DFT results

| formula | space group | case | functional | remark | maximum zone-center phonon frequency (no LO-TO splitting) [cm⁻¹] | measured |
|---|---|---|---|---|---|---|
| In2AlAs2N | Imm2 | - | PET-OMat-S (machine-learned potential) | without LO-TO splitting | 408 | - |
| 2H-TaS2 | - | - | rev-vdW-DF2 | without LO-TO splitting | 395 | highest zone-centre phonon = 400 cm⁻¹ (2H, Raman spectroscopy) |
| stannite-type Cu2ZnSiTe4 | - | under 1.5 GPa pressure | DFT-HSE06 | without LO-TO splitting | 374 | - |
| high-pressure clinoenstatite (MgSiO3) | - | under 2 GPa pressure | PET-MAD-S 1.6 (machine-learned potential) | without LO-TO splitting | 1054 | MgSiO3 (R-3) at ambient pressure: highest zone-centre phonon = 802 cm⁻¹ (powder, 293 K, Raman spectroscopy) |
| Ti2Ge | P4/nmm | - | PET-MAD-S 1.6 (machine-learned potential) | without LO-TO splitting | 355 | - |
| CdNi2Ga | P4/mmm, #123 | - | DFT-PBEsol | without LO-TO splitting | 230 | - |
| NbVRh2Pt2Zn2 | C222 | - | SevenNet-l3i5 (machine-learned potential) | without LO-TO splitting | 213 | - |
| Al4BP5 | I-4m2, #119 | - | DFT-r2SCAN | without LO-TO splitting | 631 | - |
| Mg6GaSn | P4/mmm, #123 | - | HSE03 | without LO-TO splitting | 255 | - |
| Rb2Na2HgAs2 | R-3m | on the lattice of K2Na2HgAs2 | DFT-PBEsol | without LO-TO splitting | 256 | - |
| ilmenite-type NaMnCl3 | - | (11-20) in-plane biaxial strain of +3% | DFT-HSE06 | without LO-TO splitting | 232 | - |
| HgTe | F-43m | - | DFT-r2SCAN | without LO-TO splitting | 100 | HgTe (zinc blende, F-43m): highest zone-centre phonon = 116 cm⁻¹ (film, 1.5 K, resonant Raman scattering) |
| SrRh2B2N | I4/mmm, #139 | under 10 GPa pressure | SevenNet-l3i5 (machine-learned potential) | without LO-TO splitting | 1159 | - |
| CaTlSCl | R3m, #160 | - | DFT (LDA) | without LO-TO splitting | 270 | - |
| w-BAs | - | under 4 GPa pressure | DFT-PBEsol | without LO-TO splitting | 724 | BAs (zinc blende, F-43m) at ambient pressure: highest zone-centre phonon = 697.7 cm⁻¹ (single crystal, Raman spectroscopy) |
| Ag2HgGaF6 | C2/m, #12 | - | DFT-HSE06 | doubtful: it relaxed to a cell whose proportions differ from the given one's by over 8%; without LO-TO splitting | 529 | - |
| CaPdRuSi2 | I-4m2, #119 | - | MACE-MPA-0 (machine-learned potential) | without LO-TO splitting | 340 | - |
| NOClF4 | I4cm, #108 | under 3 GPa pressure | rVV10 | without LO-TO splitting | 2153 | - |
| Lu2ScInO | P4/mmm, #123 | constrained to the Y2ScInO lattice | MACE-MPA-0 (machine-learned potential) | without LO-TO splitting | 309 | - |
| BaCu2P2 | I4/mmm, #139 | - | DFT-r2SCAN | without LO-TO splitting | 296 | - |
| LuZrTi2P2 | I4mm | -1.5% biaxial strain in the (001) plane | DFT-r2SCAN | without LO-TO splitting | 372 | - |
| WHfS4 | P-6m2, #187 | - | rVV10 | without LO-TO splitting | 392 | - |
| Cd3Se2Te | P3m1, #156 | - | DFT-PBEsol | without LO-TO splitting | 189 | - |
| Sc2CoIn | P4/mmm, #123 | ε_biax = -1.5% in the (100) plane, all other strains zero | DFT-PBEsol | without LO-TO splitting | 269 | - |